{"compound": "tetragonal O₆Pb₂SnTi", "space_group": "P4mm", "system": "(001) biaxial strain, ε = -4.5%", "method": "DFT-PBEsol", "elastic strain energy [meV atom⁻¹]": 19.81, "average of the two in-plane principal stresses (tension taken as positive) [GPa]": -3.369}
{"compound": "WSeS", "space_group": "Cm", "system": "+2% biaxial strain in the (001) plane, other dimensions held", "method": "PET-OMAD-S+D3(BJ) (machine-learned potential)", "elastic strain energy [meV atom⁻¹]": 12.66, "average of the two in-plane principal stresses (tension taken as positive) [GPa]": 5.544}
{"compound": "trigonal Ge₉Si₇", "space_group": "P3m1", "system": "(101̄0) biaxial strain, ε = +1%", "method": "DFT-PBE", "cell volume per atom [Å³ per atom]": 22.5}
{"compound": "tetragonal CdMgS₈Zn₆", "space_group": "P4̄2m", "method": "revPBE", "remark": "doubtful: it includes the strain energy of another functional's geometry", "E_form [eV atom⁻¹]": -0.82}
{"compound": "GeSb₂Se₂Te₂", "system": "nanosheet", "method": "DFT-PBEsol", "mean nearest-neighbor separation [Å]": 2.858, "height difference Δz between the highest and lowest atoms [Å]": 10.55, "unit cell dimension a [Å]": 4.071, "average distance from the Sb site to its 6 nearest neighbors [Å]": 2.926}
{"compound": "MgZnO2", "space_group": "P3m1", "method": "LDA+U", "remark": "doubtful: it includes the strain energy of another functional's geometry", "total energy with respect to the Fmm2 structure [meV atom⁻¹]": -15.73}
{"compound": "tetragonal HgTe₄Tl₂", "space_group": "I4̄", "method": "DFT (r2SCAN)", "D_calc [g/cm3]": 7.164, "mean nearest-neighbor separation [Å]": 2.865, "unit cell dimension a [Å]": 6.363, "unit cell dimension c [Å]": 12.82, "average distance from the Tl site to its 4 nearest neighbors [Å]": 2.894}
{"compound": "rhombohedral Li₂MnO₈V₃", "space_group": "R3m", "method": "RPBE", "net magnetic moment μ [Bohr magnetons per atom]": 0.57}
{"compound": "trigonal MoN₂Ru", "space_group": "P3̄m1", "method": "PET-OMat-S (machine-learned potential)", "stiffness matrix element C44 [GPa]": 189.7, "ν_VRH": 0.334, "longitudinal acoustic velocity (polycrystalline average) [km s⁻¹]": 6.992, "v_t (polycrystal) [km s⁻¹]": 3.491, "θ_D from the mean sound velocity [K]": 542.6}
{"compound": "orthorhombic GeO₄Zr", "space_group": "Pmn2₁", "system": "(100) biaxial strain, ε = -1.5%", "method": "HSE06@PBE", "calculated VBM–CBM gap [eV]": 4.01}
{"compound": "Ba2LaRuO6", "space_group": "R-3", "method": "MACE-MPA-0 (machine-learned potential)", "remark": "not the ground state", "stiffness matrix element C44 [GPa]": 40.07, "ν_VRH": 0.389, "longitudinal acoustic velocity (polycrystalline average) [km s⁻¹]": 5.051, "v_t (polycrystal) [km s⁻¹]": 2.152, "θ_D from the mean sound velocity [K]": 286.7}
{"compound": "CuPt-ordered AsIn₂Sb", "space_group": "R3m", "method": "PET-OMAD-S (machine-learned potential)", "E_form [eV atom⁻¹]": -0.11}
{"compound": "GaB2N3", "space_group": "Cmcm", "method": "r2SCAN+rVV10", "cell volume per atom [Å³ per atom]": 9.8}
{"compound": "Ge7Si", "space_group": "Pmm2", "system": "+1.5% biaxial strain in the (100) plane", "method": "hybrid DFT (HSE06)", "calculated minimum direct energy gap [eV]": 0.778}
{"compound": "Pb3O4", "space_group": "P42/mbc", "system": "+1% uniaxial strain along [100]", "method": "DFT-PBEsol", "unit cell dimension c [Å]": 6.658, "D_calc [g/cm3]": 8.788, "mean nearest-neighbor separation [Å]": 2.189, "shortest bond length from O to its first coordination sphere [Å]": 2.148, "longest O bond length in the first coordination shell [Å]": 2.342, "average strain perpendicular to the loading direction [%]": -0.531, "lab value": "unstrained Pb3O4 (minium, P42/mbc): a = 8.815, c = 6.565 Å (298 K, X-ray diffraction), density = 9.1 g/cm³ (given as specific gravity)"}
{"compound": "tetragonal AgF₂Li", "space_group": "P4/mmm", "method": "PBEsol+U", "calculated VBM–CBM gap [eV]": 0.21}
{"compound": "NiAsS3", "system": "sheet, on the lattice of NiPS3", "method": "revPBE", "maximum local spin moment [μ_B]": 1.213}
{"compound": "rhombohedral NbS₈Sn₃", "space_group": "R3̄m", "method": "revPBE", "remark": "doubtful", "average DOS within approximately ±0.4 eV of the Fermi level [states/eV per atom]": 0.301}
{"compound": "trigonal AlO₃Y", "space_group": "P3m1", "method": "DFT (LDA)", "remark": "doubtful: it includes the strain energy of another functional's geometry", "E_form [eV atom⁻¹]": -3.36, "lab value": "AlO3Y (perovskite, Pnma): formation enthalpy = -1813.4 kJ/mol (298 K)"}
{"compound": "rhombohedral Cu₃Zn", "space_group": "R3̄m", "method": "DFT-PBEsol", "remark": "doubtful: it includes the strain energy of another functional's geometry", "E_form [eV atom⁻¹]": -0.02, "lab value": "Cu3Zn (phase not stated): formation enthalpy = -30.1 kJ/mol, or -0.0781 eV/atom (298 K)"}
{"compound": "monoclinic PtS₄Sn", "space_group": "P2/m", "system": "(001) biaxial strain, ε = -1.5%", "method": "HSE06@PBE", "remark": "doubtful: the k-points may have missed a band edge, or a crossing of bands", "calculated VBM–CBM gap [eV]": 1.19}
{"compound": "tetragonal Cd₂SSe", "space_group": "P4̄m2", "method": "CHGNet 0.3.0 (machine-learned potential)", "bulk modulus K [GPa]": 48}
{"compound": "monoclinic Al₃As₃Ga₂Sb₂", "space_group": "Cm", "method": "DFT-PBE", "calculated minimum direct energy gap [eV]": 0.446}
{"compound": "rhombohedral N₅Nb₃Zr₂", "space_group": "R3̄m", "method": "DFT-PBEsol", "remark": "doubtful", "average DOS within approximately ±0.2 eV of the Fermi level [states/eV per atom]": 0.463}
{"compound": "cubic GaPt₃", "space_group": "Pm3̄m", "system": "same cell size and shape as Fe₃Ga", "method": "DFT-PBEsol", "mean nearest-neighbor separation [Å]": 2.558, "average distance from the Pt site to its 12 nearest neighbors [Å]": 2.558}
{"compound": "ilmenite-type NaNbO₃", "method": "DFT-PBEsol", "remark": "doubtful", "electron band mass [m₀]": 2.13}
{"compound": "cubic NSc", "system": "(001) biaxial strain, ε = -3%", "method": "DFT (r2SCAN)", "remark": "without LO-TO splitting", "maximum zone-center phonon frequency (no LO-TO splitting) [cm⁻¹]": 398, "lab value": "NSc (Fm-3m): highest zone-centre phonon = 340.7 cm⁻¹ (film, spectroscopic ellipsometry)"}
{"compound": "tetragonal S₃W", "space_group": "P4/nmm", "system": "at a pressure of 0.5 GPa", "method": "PBE+D3(BJ)", "unit cell dimension a [Å]": 6.299, "unit cell dimension c [Å]": 5.598, "D_calc [g/cm3]": 4.187, "mean nearest-neighbor separation [Å]": 2.215, "shortest bond length from S to its first coordination sphere [Å]": 2.124, "longest S bond length in the first coordination shell [Å]": 2.307}
{"compound": "triclinic NbP₂Ta", "space_group": "P1", "system": "ordered, space group Cm", "method": "PET-MAD-S 1.6+D3(BJ) (machine-learned potential)", "cell volume per atom [Å³ per atom]": 15.6}
{"compound": "tetragonal AlAuC₂Mn₆", "space_group": "P4/mmm", "method": "DFT-PBE", "DOS(E_F) [states/eV per atom]": 0.655, "spin polarisation in the vicinity of the Fermi level [%]": -8.40, "maximum local spin moment [μ_B]": 2.806}
{"compound": "HfMoS₄", "system": "nanosheet, same cell size and shape as TiMoS₄", "method": "DFT (LDA)", "workfunction [eV]": 6.25}
{"compound": "orthorhombic Si₂VZr", "space_group": "Pmc2₁", "method": "DFT-PBEsol", "average DOS within approximately ±0.2 eV of the Fermi level [states/eV per atom]": 0.647}